Computed values

compound  space group  functional  result  expt.
CaBi₂O₄  P1  HSE06  calculated min. direct gap 4.08 eV  -
CaSn(CO₃)₂  R3̄  HSE06  calculated min. direct gap 4.82 eV; calculated band gap with SOC 4.74 eV; mass density 3.47 g cm⁻³; energy relative to the most stable decomposition products 79 meV atom⁻¹  -
NaTlCl₂  R3̄m  HSE06  calculated min. direct gap 4.57 eV  -
Ge₄Te₃Se  R3m  HSE06  calculated min. direct gap 0.47 eV  -
MgPtF₆  R3̄  r2SCAN  calculated min. direct gap 3.03 eV  -
BaCaSi  F4̄3m  HSE06  calculated min. direct gap 0.72 eV  -
K6Na2BaPdSc4O12  P-1  r2SCAN  calculated min. direct gap 2.44 eV; calculated band gap with SOC 2.36 eV  -
LaNpO4  P4/mmm  r²SCAN+U  calculated min. direct gap 1.12 eV  -
PbCdSiSe₄  Fdd2  HSE06  calculated min. direct gap 2.73 eV  -
K2Sb4S7  C2/c  HSE06  calculated min. direct gap 2.31 eV  -
CsCuZnTiS₄  P2  HSEsol  calculated min. direct gap 2.46 eV; calculated band gap with SOC 2.01 eV; mass density 3.37 g cm⁻³; energy relative to the most stable decomposition products 82 meV atom⁻¹  -
PtHf₅Sn₆S₂₄  P3̄1m  rev-vdW-DF2  calculated min. direct gap 0.78 eV  -
Si11As4  P-4m2  r2SCAN  calculated min. direct gap 0.72 eV  -
Cd₅Se₄S  P3m1  HSE06  calculated min. direct gap 1.57 eV  -
SrB6O4N4  C2/c  HSE06  calculated min. direct gap 6.07 eV; mass density 2.80 g cm⁻³; energy relative to the most stable decomposition products 19 meV atom⁻¹  -
CuHgInTe₃  P2₁  HSE06  calculated min. direct gap 0.68 eV; mass density 6.57 g cm⁻³; energy relative to the most stable decomposition products 10 meV atom⁻¹  -
Cd₄SeS₃  P4̄3m  r2SCAN  calculated min. direct gap 1.38 eV  -
CdSbP  P4₁2₁2  HSE06  calculated min. direct gap 1.30 eV; mass density 5.03 g cm⁻³; energy relative to the most stable decomposition products 75 meV atom⁻¹  -
SnGeS2  Pmn21  HSE06  calculated min. direct gap 1.63 eV; calculated band gap with SOC 1.19 eV  -
NaMgSb  P4/nmm  HSE06  calculated min. direct gap 1.71 eV  -
NaSrCaGeN₃  C2/m  HSE06  calculated min. direct gap 3.13 eV  -
InAlP₂  P4̄2c  r²SCAN+rVV10  calculated min. direct gap 1.89 eV  In0.5Al0.5P (zincblende random alloy, F-43m): smallest direct gap = 2.6 eV (film, low-temperature optical absorption)
Pb₄HfS₆  R3̄c  HSE06  calculated min. direct gap 1.58 eV  -
TlInSe₂  R3̄m  HSE06+D3  calculated min. direct gap 1.13 eV; mass density 7.70 g cm⁻³; energy relative to the most stable decomposition products 15 meV atom⁻¹  TlInSe2 (TlSe type, I4/mcm): smallest direct gap = 1.36 eV (single crystal, forbidden direct transition, extrapolated to zero pressure, optical absorption); TlInSe2 (tetragonal, I4/mcm): density = 7.18 g/cm³ (single crystal, 293 K)
Ba7Sr2Al6O18  Pnnm  HSE06  calculated min. direct gap 5.36 eV  -
Al₂SbAs  I4̄2d  HSE06  calculated min. direct gap 1.83 eV  -
BaMn₃O₄  Pmmm  r²SCAN+U  calculated min. direct gap 1.61 eV  -
Sr2PbO4  Pbam  HSE06  calculated min. direct gap 2.83 eV  optical gap = 1.75 eV (roughly, at room temperature, by diffuse reflectance, on a powder)
K₇GeO₄(PO₄)  P2₁  HSE06  calculated min. direct gap 4.45 eV; mass density 2.62 g cm⁻³; energy relative to the most stable decomposition products 38 meV atom⁻¹  -
Cu₃AuO₂  I4₁32  r²SCAN+U  calculated min. direct gap 0.76 eV  -
IrTa3O9  P6322  r²SCANh  calculated min. direct gap 3.18 eV; calculated band gap with SOC 2.81 eV; mass density 9.76 g cm⁻³; energy relative to the most stable decomposition products 54 meV atom⁻¹  -
InO(NO₃)  I4̄  r²SCAN+rVV10  calculated min. direct gap 3.25 eV  -